DFT results

ordered Ta0.5Nb0.5C (R-3m), N at the C position (NC), 1/14 substitution by AM05 -> D(E) averaged from about 0.4 eV below to about 0.4 eV above E_F 0.328 states/eV per atom
Fe3Co(010) surface (Cmmm), 6.0 Å thick by PBE -> average nearest-neighbor distance 2.433 Å, vertical distance between the film's topmost and bottommost nuclei 4.051 Å, shortest nearest-neighbor distance 2.385 Å
C (R-3m) by LDA -> volume per atom 8.8 Å³/atom [measured: C (Fd-3m): volume 5.67 Å³/atom (diffraction)]
cristobalite-type BAsO4, neutral As vacancy (VAs), vs. pure elements, 30 atoms/cell by PBEsol -> formation enthalpy 8.14 eV
YAlO3 (R32), neutral O vacancy (VO) (next to 2 Al and 2 Y), vs. pure elements, 40 atoms/cell by LDA (remark: doubtful: it includes the strain energy of another functional's geometry) -> formation enthalpy 7.21 eV
fluorite-type Al2Cu (Fm-3m), (110) surface, 12.3 Å film by PBE -> surface formation energy 1.27 J m-2
RbLaCl4(11-20) surface (R-3m), 5.1 Å thick by PBE+D3(BJ) -> surface formation energy 0.25 J m-2
PdPt5Ge3(010) surface (Amm2), 17.6 Å thick by PBEsol -> calculated bandgap energy 0.00 eV